At the r²SCAN level, Ta₉Fe₂₁Al₁₀ (space group #83) shows a shear modulus of 157 GPa and a Young's modulus of 385 GPa. At the r2SCAN+rVV10 level, the (110) facet of cubic perovskite CsCdBr₃ (space group #221) shows a surface energy of 0.31 J/m². At the r²SCAN level, LiTi₅C₄O₂ (space group #164) shows a formation energy of -1.64 eV per atom. At the r²SCAN level, V₂FeB₂ (space group #127) shows a volume of 9.4 Å³ per atom. According to HSE06, TiSnO₃ (space group #160) has an electronic permittivity of 6.16, a lowest optical vibration at Γ of 115 cm⁻¹ and a highest vibration at Γ, with the longitudinal shift of 733 cm⁻¹. According to HSE06, WOF₄ (space group #79) has a calculated band gap of 6.31 eV. At the HSEsol, of the electrons alone, at long wavelengths level, Rb₂Sn₄TeI₈ (space group #87) shows a birefringence of 0.394 and a refractive index of 2.347. According to r²SCAN, ZnPbP8 (space group P21/m) has a formation energy of -0.09 eV per atom. At the r2SCAN+rVV10 level, Cu₂Be₁₃Te₁₄ (space group #156) shows a magnetic moment of 0.00 μB per atom. At the r2SCAN with spin-orbit coupling level, K₄Cd₄W₃MoTe₈Cl₁₂ (space group #146) shows a spin splitting at the valence edge in r2SCAN of 415 meV, a spin splitting at the conduction edge in r2SCAN of 29 meV and a valley splitting of the valence edge in r2SCAN of 415 meV. At the r2SCAN+rVV10 level, BiInSe₃ (space group #160) shows a calculated band gap of 1.03 eV. In experiments on BiInSe3 (alloy, R-3m), the band gap is 0.85 eV (film, optical). At the r2SCANh level, FeV2O6 (space group C2/c) shows a formation energy of -2.34 eV per atom. In experiments on FeV2O6 (phase not stated), the formation enthalpy is -1899 kJ/mol (298 K).